Stillinger-Weber (force field) gives Hg2SeTe (space group #160) a mean atomic volume of 30.8 Å3/atom.
PBE predicts that In4Al4As7Sb (space group #6) ((001) biaxial strain, ε = +0.5%) has a mean atomic volume of 27.3 Å3/atom.
MACE-MPA-0 (machine-learned potential) gives Fe4Co3Pt (space group #123) a mean atomic volume of 12.3 Å3/atom.
PET-OMAD-S (machine-learned potential) predicts that Ba2SnTiO6 (space group #25) (at a pressure of 3 GPa) has a mean atomic volume of 13.1 Å3/atom.
r2SCAN+D3(BJ) gives Ga2TeSe (space group P3m1) (at 2 GPa) a mean atomic volume of 25.8 Å3/atom.
PBEsol gives KLiMn3Se6 (space group #5) (at a pressure of 12 GPa) a mean atomic volume of 16.7 Å3/atom.
LDA gives HfSnCl6 (space group P312) (at 3 GPa) a mean atomic volume of 24.0 Å3/atom.
PET-OMAD-S (machine-learned potential) predicts that HfCSi (space group #43) (at a pressure of 1.5 GPa) has a mean atomic volume of 13.5 Å3/atom.
LDA predicts that TaNb2N3 (space group #187) ((0001) biaxial strain, ε = +2.25%) has a mean atomic volume of 10.9 Å3/atom.
r²SCAN predicts that Ru7Rh (space group Amm2) has a mean atomic volume of 13.6 Å3/atom.
PBEsol gives AgAu2In (space group #216) a mean atomic volume of 17.9 Å3/atom.
SevenNet-0 (machine-learned potential) predicts that ZrSiO4 (space group P4/nbm) has a mean atomic volume of 10.0 Å3/atom. Experimentally, ZrSiO4 (I41/amd) has a volume of 10.88 Å³/atom (diffraction).
PBEsol gives B1 indium mononitride (at a pressure of 3 GPa) a mean atomic volume of 12.4 Å3/atom. In experiments on InN (P63mc) at ambient pressure, the volume is 15.39 Å³/atom (diffraction).
PET-OMat-S (machine-learned potential) gives HfCo6Ge4Si2 (space group #187) a mean atomic volume of 12.8 Å3/atom.
PBE gives Co2Al13Cd (space group #38) ((001) biaxial strain, ε = -0.5%) a mean atomic volume of 16.5 Å3/atom.
r²SCAN gives Ti2CN (space group #123) a mean atomic volume of 9.8 Å3/atom.
rigid-ion Morse (force field) gives BaSrTiO4 (space group #107) a mean atomic volume of 14.6 Å3/atom.
PBE predicts that BVC2 (space group #156) has a mean atomic volume of 9.0 Å3/atom.
LDA predicts that Rh (space group Fm-3m) has a mean atomic volume of 13.3 Å3/atom. As measured, Rh (Fm-3m) has a volume of 13.75 Å³/atom (diffraction).
PET-OMat-S+D3(BJ) (machine-learned potential) predicts that vacancy-ordered double perovskite potassium hexabromostannate(IV) (space group #225) has a mean atomic volume of 32.8 Å3/atom.
PBEsol gives β-mercury(II) sulfide (space group #216) a mean atomic volume of 25.6 Å3/atom. Experimentally, HgS (F-43m) has a volume of 25.05 Å³/atom (diffraction).
PBE+D3 predicts that wurtzite beryllium selenide has a mean atomic volume of 17.2 Å3/atom.
PBEsol gives TiTaAl4 (space group #74) (+3% axial strain in the [010] direction) a mean atomic volume of 15.9 Å3/atom.
GFN1-xTB (tight binding) predicts that GaAlP2 (space group #115) (+1.5% axial strain in the [001] direction) has a mean atomic volume of 22.0 Å3/atom.
SevenNet-0+D3(BJ) (machine-learned potential) gives HfO2 (space group P42/nmc) a mean atomic volume of 11.0 Å3/atom. Experiment gives HfO2 (P21/c) a volume of 11.53 Å³/atom (diffraction).
PBEsol gives CrTiCN (space group Cm) (-2.4% biaxial strain in the (001) plane) a mean atomic volume of 8.7 Å3/atom.
PET-MAD-S 1.6 (machine-learned potential) gives CaCdF4 (space group #123) a mean atomic volume of 13.2 Å3/atom.
rigid-ion Morse (force field) gives GeSiO4 (space group #44) a mean atomic volume of 19.6 Å3/atom.
LDA predicts that Li2NaBi (space group #225) has a mean atomic volume of 19.7 Å3/atom.
PBE+U predicts that LiBiCr2O6 (space group Cmm2) has a mean atomic volume of 12.7 Å3/atom.
CHGNet 0.3.0 (machine-learned potential) gives RbLaTiO4 (space group #107) a mean atomic volume of 17.2 Å3/atom.
PBE predicts that Pd6Ge2Si (space group P-6) has a mean atomic volume of 15.2 Å3/atom.